Calculated properties

K7Fe5S10 (C2/c) by r²SCAN+rVV10 -> maximum phonon wavenumber 395 1/cm, highest LO phonon frequency at Γ 394 1/cm, phonon band centre 181 1/cm, Debye temperature θ_D from the average phonon frequency 347 K, largest gap in the phonon spectrum 36 1/cm, vibrational energy at 0 K 33.6 meV atom⁻¹
Cu1 O6 V2 (P-1) by r²SCAN -> maximum phonon wavenumber 994 1/cm, highest LO phonon frequency at Γ 994 1/cm, phonon band centre 407 1/cm, Debye temperature θ_D from the average phonon frequency 780 K, largest gap in the phonon spectrum 34 1/cm, vibrational energy at 0 K 75.6 meV atom⁻¹
Sm2O3 (C2/m) by r²SCAN -> maximum phonon wavenumber 607 1/cm, highest LO phonon frequency at Γ 607 1/cm, phonon band centre 286 1/cm, Debye temperature θ_D from the average phonon frequency 548 K, largest gap in the phonon spectrum 0 1/cm, vibrational energy at 0 K 53.1 meV atom⁻¹ [expt.: Sm2O3 (phase not stated): Debye temperature = 426 K]
cubic Laves phase LaAl2 (Fd-3m) by r²SCAN -> maximum phonon wavenumber 312 1/cm, phonon band centre 177 1/cm, Debye temperature θ_D from the average phonon frequency 339 K, largest gap in the phonon spectrum 53 1/cm, vibrational energy at 0 K 32.9 meV atom⁻¹, specific heat at constant volume at 298 K 0.363 J g⁻¹ K⁻¹ [expt.: Debye temperature = 331 K (calorimetric)]
Th3P4-type La3Te4 by r²SCAN+rVV10 -> maximum phonon wavenumber 135 1/cm, phonon band centre 93 1/cm, Debye temperature θ_D from the average phonon frequency 178 K, largest gap in the phonon spectrum 0 1/cm, vibrational energy at 0 K 17.3 meV atom⁻¹, specific heat at constant volume at 298 K 0.185 J g⁻¹ K⁻¹ [expt.: Debye temperature = 205 K (calorimetric, low-temperature heat capacity)]
Ge2 O4 Sn1 (P42/mbc) by r²SCAN -> maximum phonon wavenumber 657 1/cm, phonon band centre 315 1/cm, Debye temperature θ_D from the average phonon frequency 604 K, largest gap in the phonon spectrum 0 1/cm, vibrational energy at 0 K 58.6 meV atom⁻¹, specific heat at constant volume at 298 K 0.428 J g⁻¹ K⁻¹
InSbTe3 (R3m) by r²SCAN+rVV10 -> maximum phonon wavenumber 170 1/cm, phonon band centre 92 1/cm, Debye temperature θ_D from the average phonon frequency 177 K, largest gap in the phonon spectrum 0 1/cm, vibrational energy at 0 K 17.1 meV atom⁻¹, specific heat at constant volume at 298 K 0.198 J g⁻¹ K⁻¹
Sc1 Zn12 (I4/mmm) by r²SCAN -> maximum phonon wavenumber 297 1/cm, phonon band centre 141 1/cm, Debye temperature θ_D from the average phonon frequency 271 K, largest gap in the phonon spectrum 0 1/cm, vibrational energy at 0 K 26.2 meV atom⁻¹, specific heat at constant volume at 298 K 0.374 J g⁻¹ K⁻¹
Ba2 Cu2 Eu2 O11 Ti2 (P4/mmm) by r²SCAN (remark: has imaginary modes; may be too low, without LO-TO splitting) -> maximum phonon wavenumber 842 1/cm
N2 S3 Sc4 (C2/m) by r²SCAN -> maximum phonon wavenumber 794 1/cm, highest LO phonon frequency at Γ 794 1/cm, phonon band centre 301 1/cm, Debye temperature θ_D from the average phonon frequency 578 K, largest gap in the phonon spectrum 71 1/cm, vibrational energy at 0 K 56.0 meV atom⁻¹
hematite (Fe2O3) by r²SCAN+U -> maximum phonon wavenumber 668 1/cm, phonon band centre 363 1/cm, Debye temperature θ_D from the average phonon frequency 697 K, largest gap in the phonon spectrum 0 1/cm, vibrational energy at 0 K 67.5 meV atom⁻¹, specific heat at constant volume at 298 K 0.598 J g⁻¹ K⁻¹ [expt.: Debye temperature = 660 K (hematite, from elastic constants)]
Bi2 Mg1 Ni2 Ti1 (I-42d) by r²SCAN -> maximum phonon wavenumber 259 1/cm, highest LO phonon frequency at Γ 258 1/cm, phonon band centre 168 1/cm, Debye temperature θ_D from the average phonon frequency 323 K, largest gap in the phonon spectrum 37 1/cm, vibrational energy at 0 K 31.3 meV atom⁻¹
B1 S2 Tl1 (R-3m) by r²SCAN -> maximum phonon wavenumber 744 1/cm, highest LO phonon frequency at Γ 744 1/cm, phonon band centre 295 1/cm, Debye temperature θ_D from the average phonon frequency 566 K, largest gap in the phonon spectrum 136 1/cm, vibrational energy at 0 K 54.9 meV atom⁻¹
Ac6OsO12 (R-3) by r²SCAN -> maximum phonon wavenumber 691 1/cm, phonon band centre 268 1/cm, Debye temperature θ_D from the average phonon frequency 514 K, largest gap in the phonon spectrum 46 1/cm, vibrational energy at 0 K 49.8 meV atom⁻¹, specific heat at constant volume at 298 K 0.230 J g⁻¹ K⁻¹
F4 Si1 (I-43m) by r²SCAN+rVV10 -> maximum phonon wavenumber 1052 1/cm, highest LO phonon frequency at Γ 1052 1/cm, phonon band centre 397 1/cm, Debye temperature θ_D from the average phonon frequency 761 K, largest gap in the phonon spectrum 379 1/cm, vibrational energy at 0 K 73.8 meV atom⁻¹
LaPtGa (Pnma) by r²SCAN -> maximum phonon wavenumber 184 1/cm, phonon band centre 107 1/cm, Debye temperature θ_D from the average phonon frequency 205 K, largest gap in the phonon spectrum 6 1/cm, vibrational energy at 0 K 19.9 meV atom⁻¹, specific heat at constant volume at 298 K 0.181 J g⁻¹ K⁻¹
C2H3O3PPb (R-3) by r²SCAN+rVV10 -> maximum phonon wavenumber 3200 1/cm, phonon band centre 829 1/cm, Debye temperature θ_D from the average phonon frequency 1591 K, largest gap in the phonon spectrum 1450 1/cm, vibrational energy at 0 K 154.2 meV atom⁻¹, specific heat at constant volume at 298 K 0.428 J g⁻¹ K⁻¹
Lu2Sn2O7 (Fd-3m) by r²SCAN -> maximum phonon wavenumber 785 1/cm, phonon band centre 343 1/cm, Debye temperature θ_D from the average phonon frequency 658 K, largest gap in the phonon spectrum 23 1/cm, vibrational energy at 0 K 63.8 meV atom⁻¹, specific heat at constant volume at 298 K 0.304 J g⁻¹ K⁻¹
MoIr3 (P63/mmc) by r²SCAN -> maximum phonon wavenumber 256 1/cm, phonon band centre 166 1/cm, Debye temperature θ_D from the average phonon frequency 318 K, largest gap in the phonon spectrum 0 1/cm, vibrational energy at 0 K 30.8 meV atom⁻¹, specific heat at constant volume at 298 K 0.140 J g⁻¹ K⁻¹
Cr2 O3 (R-3c) by r²SCAN+U -> maximum phonon wavenumber 711 1/cm, highest LO phonon frequency at Γ 704 1/cm, phonon band centre 427 1/cm, Debye temperature θ_D from the average phonon frequency 819 K, largest gap in the phonon spectrum 39 1/cm, vibrational energy at 0 K 79.4 meV atom⁻¹ [expt.: Debye temperature = 600 K (measured at about half the Debye temperature)]
Ca2 Mg1 N1 Sb1 (P4/mmm) by r²SCAN (remark: has imaginary modes; may be too low, without LO-TO splitting) -> maximum phonon wavenumber 480 1/cm
Co1 Eu1 O1 S1 (P63mc) by r²SCAN (remark: may be too low, without LO-TO splitting) -> maximum phonon wavenumber 525 1/cm
4Ha-NbSe2 by r²SCAN+rVV10 -> maximum phonon wavenumber 309 1/cm, phonon band centre 169 1/cm, Debye temperature θ_D from the average phonon frequency 325 K, largest gap in the phonon spectrum 0 1/cm, vibrational energy at 0 K 31.5 meV atom⁻¹, specific heat at constant volume at 298 K 0.281 J g⁻¹ K⁻¹ [expt.: NbSe2 (layered hexagonal, P63/mmc): Debye temperature = 224 K (single crystal, calorimetric, specific heat)]
Ca2 O6 Ta1 W1 (P21/c) by r²SCAN+U -> maximum phonon wavenumber 797 1/cm, phonon band centre 332 1/cm, Debye temperature θ_D from the average phonon frequency 638 K, largest gap in the phonon spectrum 61 1/cm, vibrational energy at 0 K 61.8 meV atom⁻¹, specific heat at constant volume at 298 K 0.364 J g⁻¹ K⁻¹